With the RPA on the bulk modulus (on r2SCAN's orbitals), we obtain for Ti6O (P-31m) a bulk modulus by the RPA of 136 GPa.
Calculations on SiAs4Te7 (P-3m1) with diffusion Monte Carlo on cohesion (with LDA's fixed nodes, against r2SCAN+rVV10) yield a correction by diffusion Monte Carlo to the cohesive energy of -0.10 eV per atom.
With r2SCAN+U, we obtain for monoclinic Cr₃O₉Sr₄ (C2) a calculated least direct gap of 1.05 eV.
With r2SCAN+rVV10, we obtain for Tl2TeBr4 (I4/mmm) a volume of 34.6 Å³ per atom.
Calculations on skutterudite As₃Co with r2SCAN+rVV10 yield a volume of 17.0 Å³ per atom. When As3Co (Im-3) is measured, the volume is 17.26 Å³/atom (diffraction).
With r2SCAN, we obtain for ilmenite-type CuO₃V (R-3) an energy of formation of -1.93 eV per atom.
With r2SCAN, we obtain for tetragonal GaRh₅Zr₂ (P4/mmm) a calculated band gap of 0.00 eV.
Calculations on monoclinic Be₃(PO₄)₂·2H₂O (C2/c) with r2SCAN+rVV10 yield a shear modulus of 42 GPa and a Young's modulus of 101 GPa.